First-principles data

HSE06 run on rhombohedral GdInO3 (space group R-3c) finished: average volume per atom = 13.4 Å^3/atom; vs experimental value: GdInO3 (P63cm): volume 14.27 Å³/atom (273 K, diffraction)
HSE06 run on tetragonal AlLaSn (space group P4/nmm) (remark: doubtful: it includes the strain energy of another functional's geometry) finished: E_f = -0.51 eV/atom
r²SCAN+rVV10 run on trigonal ordered Hg0.5Cd0.5Te (space group P3m1), on the lattice of PbCdTe2 (remark: doubtful: so small a gap may close between the k-points) finished: calculated E_gap = 0.04 eV
GAM run on trigonal BaOsAsO6 (space group P312) (remark: not the ground state) finished: E_f = -1.37 eV/atom
Stillinger-Weber (force field) run on zinc-blende GaN (space group F-43m), +1.5% uniaxial strain along [111] finished: average volume per atom = 11.6 Å^3/atom; vs experimental value: unstrained GaN (P63mc): volume 11.52 Å³/atom (diffraction)
BEEF-vdW run on hexagonal Zn4InGaO7 (space group P6_3/mmc), -2.4% biaxial strain in the (0001) plane finished: strain energy = 12.10 meV/atom, mean in-plane stress (negative in compression) = -6.495 GPa
PET-OMat-S (machine-learned potential) run on triclinic VZr2Se3S3 (space group P1) (remark: doubtful: it includes the strain energy of another functional's geometry) finished: energy of mixing ΔE_mix (reference states: VZr2S6 and VZr2Se6, both in space group P-31m) = 2.065 meV/atom
PET-OMat-S (machine-learned potential) run on tetragonal Mo3Cr5 (space group P4/mmm) finished: compression modulus = 228 GPa
r²SCAN run on orthorhombic Sc2Se3 (space group Immm), -0.5% uniaxial strain along [010] (remark: without LO-TO splitting) finished: ω_max(Γ) = 279 cm⁻¹
revTPSS run on SnGe (space group P3m1), +1.5% biaxial strain in the (11-20) plane finished: calculated E_gap = 0.00 eV
PET-OMat-S (machine-learned potential) run on orthorhombic BaTiO3, +1.5% shear strain between [001] and [010] finished: strain energy = 0.127 meV/atom, tangential stress = 0.191 GPa
r²SCAN+rVV10 run on GaScSeTe2 (space group R-3m) finished: calculated E_gap = 0.00 eV
LDA run on orthorhombic ordered Sn0.5Ge0.5O2 (space group Cmmm) finished: lowest zone-center optical phonon frequency (negative if imaginary) = 120.2 cm⁻¹
r²SCAN+SOC run on orthorhombic In2Ga3BP6 (space group Pmm2) finished: average volume per atom = 20.4 Å^3/atom
r²SCAN run on tetragonal W2IrPt (space group P4/mmm) finished: average volume per atom = 15.0 Å^3/atom
MS1 run on GaAlBP3 (space group P3m1), at 8 GPa finished: average volume per atom = 16.3 Å^3/atom
LDA run on HgMg3Te4 (space group Amm2), -1% uniaxial strain along [001] finished: average volume per atom = 33.2 Å^3/atom
rev-vdW-DF2 run on V2Ru3In (space group P4/mmm) finished: density of electronic states g(E) within roughly 0.2 eV on either side of the Fermi level = 1.009 states/eV per atom
PBEsol run on InSbO4 (space group Cmcm) finished: average volume per atom = 14.5 Å^3/atom
PBEsol run on tetragonal CaZr2Ir2 (space group I4/mmm), -1.5% biaxial strain in the (001) plane (remark: without LO-TO splitting) finished: ω_max(Γ) = 248 cm⁻¹
r²SCAN run on orthorhombic CoPt3O6 (space group Cmmm) (remark: not the ground state) finished: average volume per atom = 11.1 Å^3/atom
r²SCAN run on monoclinic Au2HgSnSeTe3 (space group Cm) (remark: doubtful: this method may have relaxed the cell to another structure than the given one; without LO-TO splitting) finished: ω_max(Γ) = 207 cm⁻¹
r²SCAN run on rhombohedral GaAl2B2Sb5 (space group R3m), -1.5% uniaxial strain along [0001], other dimensions held finished: mean nearest-neighbor separation = 2.436 Å, min. Ga–1NN distance = 2.560 Å, longest Ga–neighbour distance in the first coordination sphere = 2.595 Å
PET-OMat-S+D3(BJ) (machine-learned potential) run on orthorhombic ordered InSBr0.5I0.5 (space group Pmm2) finished: lowest zone-center optical phonon frequency (negative if imaginary) = 46.27 cm⁻¹